AlInScN$_{3}$ (P3m1), +1.5% uniaxial strain along [11-20] / HSE06 / calculated E$_{g}$ (direct) 2.935 eV
InAl5As6 (P3m1), +2.4% shear strain between [1-100] and [11-20] / MS2 / electron effective mass m* 0.34 m₀
Y2ScInN4 (R3m), at 4 GPa / PBE / calculated E$_{g}$ (direct) 1.474 eV
rock-salt CdS (Fm-3m) / MACE-MPA-0 (machine-learned potential) / V/N 21 Å3/atom; vs measured: CdS (F-43m): volume 24.81 Å³/atom (diffraction)
barium chloride (Pnma), -0.75% biaxial strain in the (100) plane / PBEsol / V/N 28 Å3/atom; vs measured: unstrained BaCl2 (Pnma): volume 29.24 Å³/atom (diffraction)
SnTiSr$_{2}$O$_{6}$ (Fm$\bar{3}$m), -0.5% biaxial strain in the (110) plane / rigid-ion Morse (force field) / V/N 13 Å3/atom
AuCu3-type Pd$_{3}$Lu / PBEsol / electronic density of states near the Fermi level (within about 0.2 eV) 0.596 states/eV per atom / mean Fermi speed 3.986 10⁵ m/s / shear modulus (VRH average) 66.97 GPa / aggregate Young's modulus Y (VRH) 175.9 GPa / c$_{11}$ 215.6 GPa / c$_{12}$ 128.1 GPa
cubic boron phosphide / LDA / static ε$_{r}$ 9; vs measured: static permittivity 11
Y$_{3}$LaO$_{6}$ (Pm) / MACE-MPA-0 (machine-learned potential) / bulk modulus B 124 GPa
NiPd$_{2}$PtSi$_{2}$ (P$\bar{4}$m2), +1.5% biaxial strain in the (100) plane / PET-OMat-S (machine-learned potential) / V/N 15 Å3/atom
L12 Fe$_{3}$Ge / PBE / electronic density of states near the Fermi level (within about 0.2 eV) 0.738 states/eV per atom / mean Fermi speed 2.552 10⁵ m/s / spin polarisation near the Fermi level -54.15 % / highest spin magnetic moment among all atomic sites 2.176 Bohr magnetons; vs measured: ordered moment 2.2 μB (for Fe, magnetization and Mossbauer spectroscopy)
SnCdCl$_{4}$ (C2/m) / rev-vdW-DF2 / orientationally averaged effective hole mass (harmonic average) 1.669 m₀
Ni$_{4}$PtPd$_{2}$Fe (P4mm) / PBE / lattice constant a 3.749 Å / lattice parameter c 7.310 Å / ρ$_{calc}$ 11.29 g/cm³ / average nearest-neighbor distance ⟨d$_{NN}$⟩ 2.543 Å / shortest bond length from Pt to its first coordination sphere 2.578 Å / first-shell Pt bond distance (max.) 2.777 Å
AlGaInP$_{3}$ (Cm), -0.75% biaxial strain in the (100) plane / PBE (remark: doubtful) / electron effective mass m* 0.37 m₀
Ge3Si3N8 (P-6) / PBE / calculated E$_{g}$ (direct) 3.284 eV
VNb$_{4}$Ta$_{3}$N$_{8}$ (Cm) / r2SCAN / shortest bond length from Ta to its first coordination sphere 2.180 Å / first-shell Ta bond distance (max.) 2.245 Å
CeIrSi3 (I4mm) / PBEsol / highest spin magnetic moment among all atomic sites 0.261 Bohr magnetons
FePt (R$\bar{3}$m) / PBEsol (remark: not the ground state) / net magnetization 0.0 μB per atom; vs measured: FePt (L1_0, P4/mmm): saturation moment per atom 1.7 μB (approximate value, magnetometry)
CuAu2TeS3I (Cm) / PBE / V/N 29 Å3/atom
MoHfN$_{2}$ (P$\bar{3}$m1), -2% biaxial strain in the (10-10) plane / MACE-MPA-0 (machine-learned potential) / E$_{strained}$ − E$_{unstrained}$ 13.37 meV atom⁻¹ / direction-averaged in-plane stress σ$_{ip}$ (positive for tension) -9.477 GPa
ordered W$_{0.5}$Mo$_{0.5}$S$_{2}$ (P$\bar{6}$m2), -1% uniaxial strain along [11-20] / optB88-vdW / orientationally averaged effective hole mass (harmonic average) 0.744 m₀ / E$_{strained}$ − E$_{unstrained}$ 1.218 meV atom⁻¹ / uniaxial normal stress (compression negative) -2.156 GPa
GeBi2S2Te2 (Cm) / PBEsol (remark: doubtful: the gap is so narrow that the bands may be inverted) / orientationally averaged effective hole mass (harmonic average) 0.157 m₀
Ga$_{16}$Ni$_{7}$Hf$_{6}$ (Fm$\bar{3}$m) / PBE / lattice constant a 12.07 Å
Ag2GaVTe4 (I-4), +3% uniaxial strain along [001] / BLYP / V/N 34 Å3/atom
ordered Ga$_{0.5}$Al$_{0.5}$N (P3m1) / PBEsol (remark: without LO-TO splitting) / highest-frequency Γ mode without LO–TO splitting 767 1/cm
MoO3, sheet / HSE06 / calculated band gap 3.1 eV
AlBAs$_{2}$ (P3m1) / HSE06 / calculated band gap 1.0 eV
ZrHf$_{5}$N$_{6}$ (P2/m), +1% biaxial strain in the (001) plane / r2SCAN / calculated band gap 0.0 eV
lithium aluminum telluride (R3m) / r2SCAN / formation enthalpy -0.7 eV per atom
ordered GaTe$_{0.25}$Se$_{0.25}$S$_{0.5}$, two-dimensional crystal, +4% biaxial strain in its plane / r2SCAN (remark: doubtful) / electron affinity χ 4.6 eV
CoHf$_{2}$P$_{2}$ (P6$_{3}$/mmc) / PBE / V/N 16 Å3/atom
ordered Cd$_{0.8}$Zn$_{0.2}$Te (Cm) / PBEsol / calculated band gap 0.7 eV; vs measured: Cd0.8Zn0.2Te (alloy, F-43m): optical gap 1.57 eV (300 K, transmission cut-on energy, optical transmission)